Simulation summary

optB88-vdW predicts that LiCdPTe4 (I-4) has a volume per atom of 33.7 A^3/atom. DFT (LDA) predicts that MnAl (Pm-3m) (-1.6% biaxial strain in the (110) plane) has a volume per atom of 11.7 A^3/atom. DFT-HSE06 gives Sr2Ru4Si3Ge (Amm2) (under 10 GPa pressure) a volume per atom of 16.7 A^3/atom. MS1 gives LuAu5 (F-43m) a volume per atom of 18.4 A^3/atom. DFT-r2SCAN gives SnGeTe2 (Cm) a volume per atom of 30.2 A^3/atom. DFT-PBEsol gives YRu2Si2 (Fmmm) (remark: doubtful: it relaxed to a cell whose proportions differ from the given one's by over 8%) a volume per atom of 16.3 A^3/atom. r2SCAN+SOC gives ordered In0.4Al0.6As (I-4m2) a volume per atom of 24.9 A^3/atom. Measurements on unstrained TiN (Fm-3m) find a volume of 9.51 Å³/atom (diffraction). LAK predicts that rock-salt TiN (Fm-3m) (+2% biaxial strain in the (111) plane) has a volume per atom of 10.0 A^3/atom. WC predicts that AlB3N4 (P-4m2) (+3% [110] uniaxial strain) has a volume per atom of 7.0 A^3/atom. DFT-PBEsol predicts that Cs3RbH4Se4 (P1) has a volume per atom of 31.4 A^3/atom. MS2 gives IrPdCuGa (F-43m) (under 10 GPa pressure) a volume per atom of 12.8 A^3/atom. rigid-ion Morse (force field) predicts that ordered Ge0.5Si0.5O2 (P2_1/c) has a volume per atom of 8.9 A^3/atom. optB88-vdW predicts that K2ScO6Cl (Fm-3m) has a volume per atom of 11.4 A^3/atom. PET-MAD-S 1.6 (machine-learned potential) predicts that ordered Mo0.75W0.25O3 (P1) has a volume per atom of 13.3 A^3/atom. DFT-PBEsol predicts that La3Y2LuSb3Bi3 (Cm) has a volume per atom of 31.6 A^3/atom. PBEsol+D3 predicts that ordered Mg0.4Cd0.6Se (I-4m2) (biaxial ε∥ = +0.5%, (001) plane) has a volume per atom of 27.0 A^3/atom.